{"formula": "Sr2LaNbO6", "sg": "R-3", "xc": "AM05", "cell volume per atom [Å³/atom]": 15}
{"formula": "ScNbAl4", "sg": "F-43m, No. 216", "xc": "rSCAN", "cell volume per atom [Å³/atom]": 17}
{"formula": "AlSiS", "sg": "R-3m", "case": "at 4 GPa", "xc": "optB88-vdW", "cell volume per atom [Å³/atom]": 21}
{"formula": "SrMgAgSn2", "sg": "I-4m2, No. 119", "xc": "PET-OMat-S (machine-learned potential)", "cell volume per atom [Å³/atom]": 27}
{"formula": "InGa7Se6S2", "sg": "P3m1, No. 156", "case": "uniaxial strain ε = -2% along [11-20]", "xc": "HSE06+D3(BJ)", "cell volume per atom [Å³/atom]": 23}
{"formula": "GaAl5", "sg": "P-6m2, No. 187", "xc": "DFT (PBEsol)", "cell volume per atom [Å³/atom]": 16}
{"formula": "Zr3O4", "sg": "I4/mmm, No. 139", "xc": "N12", "cell volume per atom [Å³/atom]": 12}
{"formula": "Cd3Te2Se", "sg": "Cmc21, No. 36", "xc": "DFT (PBEsol)", "cell volume per atom [Å³/atom]": 32}
{"formula": "Sc2O2S", "sg": "P-3m1, No. 164", "case": "(0001) biaxial strain, ε = +1.5%", "xc": "WC", "cell volume per atom [Å³/atom]": 14, "expt.": "unstrained Sc2O2S (P63/mmc): volume 13.43 Å³/atom (diffraction)"}
{"formula": "NaBeAs", "sg": "P63/mmc", "xc": "PET-OMat-S+D3(BJ) (machine-learned potential)", "cell volume per atom [Å³/atom]": 18, "expt.": "volume 18.85 Å³/atom (diffraction)"}
{"formula": "SnO", "sg": "P213, No. 198", "xc": "r2SCAN meta-GGA", "cell volume per atom [Å³/atom]": 18, "expt.": "SnO (P4/nmm): volume 17.48 Å³/atom (diffraction)"}
{"formula": "AgCd2AlTe4", "sg": "I-42m, No. 121", "xc": "TM", "cell volume per atom [Å³/atom]": 32}
{"formula": "GeSiC2", "sg": "P-6m2, No. 187", "case": "uniaxial strain ε = +1.5% along [1-100]", "xc": "rev-vdW-DF2", "cell volume per atom [Å³/atom]": 15}
{"formula": "Rb2KTlI4", "sg": "P2/m", "xc": "r²SCAN+rVV10+SOC", "cell volume per atom [Å³/atom]": 45}
{"formula": "Sn2ZrF8", "sg": "C2/m, No. 12", "xc": "rVV10", "cell volume per atom [Å³/atom]": 17}
{"formula": "CaIn2Sb", "sg": "C2/m, No. 12", "xc": "PET-OMat-S (machine-learned potential)", "cell volume per atom [Å³/atom]": 28}
{"formula": "stannite-type Cu2MnSnS4", "case": "(110) biaxial strain, ε = +1%", "xc": "PET-OMat-S (machine-learned potential)", "cell volume per atom [Å³/atom]": 21}
{"formula": "Pb3ZnSe2Te2", "sg": "R3m", "xc": "PET-MAD-S 1.6 (machine-learned potential)", "cell volume per atom [Å³/atom]": 31}
{"formula": "AlBAs2", "sg": "R3m, No. 160", "case": "(0001) biaxial strain, ε = +2%", "xc": "DFT-LDA", "cell volume per atom [Å³/atom]": 18}
{"formula": "Mg4RhAg", "sg": "P4/mmm", "xc": "DFT (PBEsol)", "cell volume per atom [Å³/atom]": 18}
{"formula": "PdSn2", "sg": "Fm-3m, No. 225", "case": "uniaxial strain ε = +1.5% along [001]", "xc": "revTPSS", "cell volume per atom [Å³/atom]": 22, "expt.": "unstrained PdSn2 (I41/acd): volume 21.37 Å³/atom (diffraction)"}
{"formula": "α-MgH2", "sg": "P42/mnm", "xc": "r2SCAN meta-GGA", "cell volume per atom [Å³/atom]": 10, "expt.": "volume 10.27 Å³/atom (diffraction)"}
{"formula": "YNiRh", "sg": "P-6m2, No. 187", "xc": "DFT-LDA", "cell volume per atom [Å³/atom]": 17}
{"formula": "Bi3SbS4Br4", "sg": "P1, No. 1", "xc": "r²SCAN+D3(BJ)", "cell volume per atom [Å³/atom]": 28}